{"compound": "NbIr3", "space_group": "P6_3/mmc", "method": "PET-OMAD-S (machine-learned potential)", "G_VRH [GPa]": 168.7, "E_VRH [GPa]": 430.5, "elastic stiffness constant C11 [GPa]": 555.2, "elastic stiffness constant C12 [GPa]": 216.2, "elastic stiffness constant C13 [GPa]": 179.7, "elastic stiffness constant C33 [GPa]": 624.6}
{"compound": "MnCu3Te4", "space_group": "P-43m", "method": "DFT-r2SCAN", "remark": "doubtful", "G_VRH [GPa]": 14.91, "E_VRH [GPa]": 38.61, "orbital contribution to the magnetic moment of the most magnetic element [μ_B]": 0.048, "ν_VRH": 0.295, "longitudinal sound speed in the polycrystalline material [km s⁻¹]": 2.847, "polycrystalline transverse sound velocity [km s⁻¹]": 1.536}
{"compound": "Ir3Ni2", "space_group": "R-3m", "method": "PET-OMat-S (machine-learned potential)", "G_VRH [GPa]": 146.2, "E_VRH [GPa]": 372.0, "elastic stiffness constant C11 [GPa]": 506.6, "elastic stiffness constant C12 [GPa]": 172.3, "elastic stiffness constant C13 [GPa]": 158.7, "elastic stiffness constant C33 [GPa]": 463.0}
{"compound": "Nb5Mn4Rh", "space_group": "P4/mmm", "method": "PET-OMat-S (machine-learned potential)", "G_VRH [GPa]": 65.19, "E_VRH [GPa]": 176.8, "elastic stiffness constant C11 [GPa]": 334.6, "elastic stiffness constant C12 [GPa]": 122.5, "elastic stiffness constant C13 [GPa]": 159.8, "elastic stiffness constant C33 [GPa]": 292.8}
{"compound": "Cd2Hg4S3Se3", "space_group": "P3m1", "method": "PET-MAD-S 1.6+D3(BJ) (machine-learned potential)", "G_VRH [GPa]": 13.51, "E_VRH [GPa]": 37.36, "elastic stiffness constant C11 [GPa]": 72.57, "elastic stiffness constant C12 [GPa]": 47.24, "elastic stiffness constant C13 [GPa]": 39.03, "elastic stiffness constant C33 [GPa]": 81.76}
{"compound": "Ba2BiVN4", "space_group": "P4mm", "method": "PET-MAD-S 1.6 (machine-learned potential)", "G_VRH [GPa]": 23.04, "E_VRH [GPa]": 63.71, "elastic stiffness constant C11 [GPa]": 150.9, "elastic stiffness constant C12 [GPa]": 94.23, "elastic stiffness constant C13 [GPa]": 62.27, "elastic stiffness constant C33 [GPa]": 103.4}
{"compound": "FePd6Ni", "space_group": "P4/mmm", "method": "MACE-MPA-0 (machine-learned potential)", "G_VRH [GPa]": 69.72, "E_VRH [GPa]": 183.6, "elastic stiffness constant C11 [GPa]": 223.0, "elastic stiffness constant C12 [GPa]": 140.0, "elastic stiffness constant C13 [GPa]": 140.0, "elastic stiffness constant C33 [GPa]": 219.5}
{"compound": "Y2ScTiO6", "space_group": "R-3", "method": "SevenNet-l3i5+D3(BJ) (machine-learned potential)", "G_VRH [GPa]": 51.63, "E_VRH [GPa]": 135.8, "elastic stiffness constant C11 [GPa]": 274.0, "elastic stiffness constant C12 [GPa]": 139.2, "elastic stiffness constant C13 [GPa]": 68.85, "elastic stiffness constant C33 [GPa]": 125.4}
{"compound": "AlGa3Te6", "space_group": "R-3", "method": "MACE-MPA-0 (machine-learned potential)", "G_VRH [GPa]": 14.20, "E_VRH [GPa]": 37.34, "elastic stiffness constant C11 [GPa]": 57.23, "elastic stiffness constant C12 [GPa]": 27.77, "elastic stiffness constant C13 [GPa]": 21.00, "elastic stiffness constant C33 [GPa]": 49.86}
{"compound": "RbLiGeF6", "space_group": "P312", "method": "BEEF-vdW", "G_VRH [GPa]": 12.34, "E_VRH [GPa]": 32.15, "elastic stiffness constant C11 [GPa]": 48.66, "elastic stiffness constant C12 [GPa]": 21.37, "elastic stiffness constant C13 [GPa]": 16.47}
{"compound": "Ti2MoIr2CoAl2", "space_group": "P-4m2", "method": "MACE-MPA-0 (machine-learned potential)", "G_VRH [GPa]": 96.52, "E_VRH [GPa]": 252.5, "elastic stiffness constant C11 [GPa]": 345.3, "elastic stiffness constant C12 [GPa]": 139.8, "elastic stiffness constant C13 [GPa]": 170.8, "elastic stiffness constant C33 [GPa]": 321.5}
{"compound": "copper monoxide", "space_group": "Fm-3m", "method": "SevenNet-l3i5 (machine-learned potential)", "G_VRH [GPa]": 36.07, "E_VRH [GPa]": 101.1, "elastic stiffness constant C11 [GPa]": 190.9, "elastic stiffness constant C12 [GPa]": 162.4, "elastic stiffness constant C44 [GPa]": 65.88, "ν_VRH": 0.402, "observed": "CuO (C2/c): shear modulus = 47 GPa (polycrystal, measured elastic data extrapolated to full density), Young's modulus = 125 GPa (polycrystal, measured elastic data extrapolated to full density), Poisson's ratio = 0.31 (polycrystal, measured elastic data extrapolated to full density)"}
{"compound": "Ca2Pd2Al", "space_group": "Fdd2", "method": "PET-OMat-S (machine-learned potential)", "G_VRH [GPa]": 23.47, "E_VRH [GPa]": 61.79, "ν_VRH": 0.316, "longitudinal sound speed in the polycrystalline material [km s⁻¹]": 4.287, "polycrystalline transverse sound velocity [km s⁻¹]": 2.223, "elastic Debye temperature θD [K]": 262.9}
{"compound": "Cd5ZnSe4Te2", "space_group": "P3m1", "method": "DFT-PBEsol", "G_VRH [GPa]": 14.45, "E_VRH [GPa]": 39.43, "elastic stiffness constant C11 [GPa]": 66.53, "elastic stiffness constant C12 [GPa]": 39.85, "elastic stiffness constant C13 [GPa]": 34.93, "elastic stiffness constant C33 [GPa]": 83.94}
{"compound": "Hf4Zn2Ga5", "space_group": "P2/m", "method": "SevenNet-l3i5 (machine-learned potential)", "G_VRH [GPa]": 29.16, "E_VRH [GPa]": 80.17, "ν_VRH": 0.375, "longitudinal sound speed in the polycrystalline material [km s⁻¹]": 3.785, "polycrystalline transverse sound velocity [km s⁻¹]": 1.695, "elastic Debye temperature θD [K]": 218.2}
{"compound": "Ta2WN3", "space_group": "P-6", "method": "PET-OMat-S (machine-learned potential)", "G_VRH [GPa]": 157.3, "E_VRH [GPa]": 405.7, "elastic stiffness constant C11 [GPa]": 499.5, "elastic stiffness constant C12 [GPa]": 250.8, "elastic stiffness constant C13 [GPa]": 194.0, "elastic stiffness constant C33 [GPa]": 621.9}
{"compound": "ZnAl2HfN4", "space_group": "I-42m", "method": "DFT-PBEsol", "G_VRH [GPa]": 72.76, "E_VRH [GPa]": 192.3, "elastic stiffness constant C11 [GPa]": 226.9, "elastic stiffness constant C12 [GPa]": 149.5, "elastic stiffness constant C13 [GPa]": 150.8}
{"compound": "Al2TaC2", "space_group": "C2/m", "system": "chemically ordered, C2/m", "method": "PET-OMAD-S (machine-learned potential)", "G_VRH [GPa]": 74.46, "E_VRH [GPa]": 195.4, "Γ-point frequency of the computational cell's topmost phonon branch [cm-1]": 709.3, "energy relative to the C2/c ordering [meV atom⁻¹]": 7.205, "ν_VRH": 0.312, "longitudinal sound speed in the polycrystalline material [km s⁻¹]": 6.100}
{"compound": "TlSnBi", "space_group": "R3m", "method": "PET-OMat-S (machine-learned potential)", "G_VRH [GPa]": 9.63, "E_VRH [GPa]": 24.31, "ν_VRH": 0.263, "longitudinal sound speed in the polycrystalline material [km s⁻¹]": 1.923, "polycrystalline transverse sound velocity [km s⁻¹]": 1.091, "elastic Debye temperature θD [K]": 109.0}
{"compound": "Rb2TlBr3", "space_group": "Immm", "system": "cell parameters taken from K2TlBr3", "method": "DFT-PBEsol", "G_VRH [GPa]": 7.84, "E_VRH [GPa]": 21.25, "ν_VRH": 0.355, "longitudinal sound speed in the polycrystalline material [km s⁻¹]": 2.689, "polycrystalline transverse sound velocity [km s⁻¹]": 1.274}
{"compound": "HfSn2S6", "space_group": "C2/m", "method": "MACE-MPA-0+D3(BJ) (machine-learned potential)", "G_VRH [GPa]": 25.33, "E_VRH [GPa]": 64.17, "ν_VRH": 0.267}
{"compound": "Pb2NbN3", "space_group": "C2/c", "method": "PET-MAD-S 1.6 (machine-learned potential)", "G_VRH [GPa]": 26.19, "E_VRH [GPa]": 66.98, "ν_VRH": 0.279, "longitudinal sound speed in the polycrystalline material [km s⁻¹]": 3.210, "polycrystalline transverse sound velocity [km s⁻¹]": 1.778, "elastic Debye temperature θD [K]": 223.6}
{"compound": "NbIrCuAl", "space_group": "P4_2/mmc", "method": "PET-OMat-S (machine-learned potential)", "G_VRH [GPa]": 47.02, "E_VRH [GPa]": 130.2, "elastic stiffness constant C11 [GPa]": 310.9, "elastic stiffness constant C12 [GPa]": 75.43, "elastic stiffness constant C13 [GPa]": 170.9, "elastic stiffness constant C33 [GPa]": 239.6}
{"compound": "Be3ZnTe3S", "space_group": "Ima2", "method": "PET-OMAD-S+D3(BJ) (machine-learned potential)", "G_VRH [GPa]": 37.26, "E_VRH [GPa]": 94.25, "Γ-point frequency of the computational cell's topmost phonon branch [cm-1]": 545.3, "energy relative to the R3m ordering [meV atom⁻¹]": 4.260, "ν_VRH": 0.265, "longitudinal sound speed in the polycrystalline material [km s⁻¹]": 4.775}